Calculated properties

## Mg3CdZn2O6 (Pmm2), Hg atom occupying a Zn lattice site (site 1 of 2), 1 in 8
DFT-HSE06 results
computed widest band gap in the vicinity of the Fermi level: 2.388 eV
computed energy gap between occupied and unoccupied states: 2.388 eV

## Cu4GaTe5 (Cm)
DFT-HSE06 results
density of states within about 0.4 eV of the Fermi energy: 0.440 states/eV per atom

## In2GaP2As (Cm), neutral vacancy on the In sublattice (site 1 of 4), 36-atom cell
DFT-r2SCAN results
average outward breathing displacement of the defect's nearest neighbours: -0.072 Å
maximum atomic displacement in the host lattice: 0.296 Å

## Bi3GaS3Te2Se (Pm)
DFT (LDA) results
remark: doubtful: it includes the strain energy of another functional's geometry
Bi3GaS3Te3–Bi3GaS3Se3 mixing energy (Pm endmembers as reference): -0.678 meV per atom

## LiSr3Ru2O9 (P-3), Ca atom occupying a Sr lattice site (site 1 of 2), 1 in 9
HSEsol results
density of states within about 0.4 eV of the Fermi energy: 0.414 states/eV per atom

## NiCu4 (I4/m)
DFT-r2SCAN results
average volume per atom: 11.2 Å3/atom

## SrIr5Zn7 (C2), Ga atom occupying a Zn lattice site (next to 4 Ir and 6 Zn), 1 in 14
DFT-r2SCAN results
a-axis lattice constant: 10.37 Å
unit cell dimension b: 8.562 Å
unit-cell edge length c: 5.512 Å
mean distance between the dopant and its 10 nearest neighbours: 2.715 Å
change in cell volume per atom: 0.133 %

## ScCoAl5 (P4/mmm)
DFT-r2SCAN results
a-axis lattice constant: 4.104 Å
unit-cell edge length c: 6.622 Å

## Hf4Zr2C5 (R-3m), Sc atom occupying a Hf lattice site (site 1 of 2), 1 in 12
DFT-PBEsol results
energy of substitution: -0.11 eV

## LiBa2Sr2Bi3O12 (Fmmm)
MACE-MPA-0+D3(BJ) (machine-learned potential) results
remark: doubtful: the cell and its end members may not have kept one structure
LiBa4Bi3O12–LiSr4Bi3O12 mixing energy (Im-3m endmembers as reference): -0.885 meV per atom

## Y10Ga3As3 (P-62m), Hf atom occupying an Y lattice site (8-fold site), 10% Hf
MS2 results
density of states within about 0.4 eV of the Fermi energy: 0.703 states/eV per atom

## Hg6SSe2Te3 (P1), neutral antisite Se on the Te sublattice (site 1 of 3), 36-atom cell, from the pure elements
SevenNet-l3i5 (machine-learned potential) results
formation enthalpy: -0.09 eV

## WMoSe2Te2 (C2/m)
rev-vdW-DF2 results
formation energy from the elements: -0.36 eV per atom

## SrFeO6I (P312)
PBEsol+U results
remark: not the ground state
largest local magnetic moment (spin contribution): 4.202 μ_B

## NiPt (001) surface (I41/amd), 7.6 Å film
DFT-r2SCAN results
remark: doubtful
work function φ: 5.30 eV

## Ti6CrGa5 (001) surface (Immm), 18.0 Å film
DFT-r2SCAN results
average nearest-neighbour interatomic distance: 2.677 Å
film thickness t from the outermost nuclear positions: 16.13 Å
shortest nearest-neighbor distance: 2.560 Å

## V2Sn3Se10 (C2/m)
HSE12s results
magnetic moment: 0.21 μ_B/atom

## Rh7Ga (Fm-3m), Al atom occupying a Ga lattice site, 1 in 4
HSE12s results
density of states within about 0.4 eV of the Fermi energy: 0.632 states/eV per atom

## CsNaTe (100) surface (P4/nmm), 10.5 Å film
PET-OMat-S (machine-learned potential) results
surface energy γ: 0.23 J/m²

## CoGa4Al (I4/mcm), neutral Ga-on-Al antisite, 24-atom cell
DFT-r2SCAN results
density of states within about 0.4 eV of the Fermi energy: 0.359 states/eV per atom

## Nb3Ge2 (P4/mbm), neutral antisite Ge on the Nb sublattice (6-fold site), 30-atom cell, Ge-rich
WC results
remark: doubtful: it includes the strain energy of another functional's geometry
formation enthalpy: 1.47 eV

## AsNbO4 (P-1), Sn atom occupying an As lattice site, 1 in 6
DFT-HSE06 results
remark: doubtful: it includes the strain energy of another functional's geometry
energy of substitution: 1.12 eV

## PbCd3S4 (Cm), N atom occupying a S lattice site (next to 3 Cd), 1 in 16
DFT-r2SCAN results
energy of substitution: 3.34 eV

## BiIn3Sb2Te9 (P1), neutral vacancy on the Te sublattice (site 3 of 9), 30-atom cell, from the pure elements
r²SCAN+D3(BJ) results
formation enthalpy: 1.71 eV

## Pb3Sn2S3Se2 (I4mm)
DFT-HSE06 results
computed bandgap: 0.45 eV

## VPd2Ag (P4/mmm)
OFR2 results
remark: doubtful: it includes the strain energy of another functional's geometry
formation energy from the elements: -0.17 eV per atom

## Ba6CaMg (100) surface (I4/mmm), 9.5 Å film
DFT-PBEsol results
surface energy γ: 0.38 J/m²

## Ti5P3 (P63/mcm), neutral vacancy on the P sublattice, 32-atom cell
r²SCAN+D3(BJ)-ATM results
density of states within about 0.4 eV of the Fermi energy: 0.786 states/eV per atom

## FeSn2 (I4/mcm)
r²SCAN+rVV10 results
remark: not the ground state
density of states within about 0.4 eV of the Fermi energy: 0.479 states/eV per atom
spin polarisation near the Fermi level: -20.42 %
largest local magnetic moment (spin contribution): 2.416 μ_B
measured: ordered moment = 1.7 μB (for Fe, 5 K, magnetic structure in MAGNDATA)

## MgHgZn2S4 (I-42m), P atom occupying a S lattice site, 1 in 16
r²SCAN+D3(BJ) results
energy of substitution: 2.63 eV

## Ba3ScTi2O9 (P-3m1), neutral antisite Sc on the Ti sublattice, 30-atom cell, from the pure elements
vdW-DF-C09 results
remark: doubtful: it includes the strain energy of another functional's geometry
formation enthalpy: 1.85 eV

## MoPd2Au2 (P-3m1), (10-10) surface, 7.2 Å film
BLYP results
computed bandgap: 0.00 eV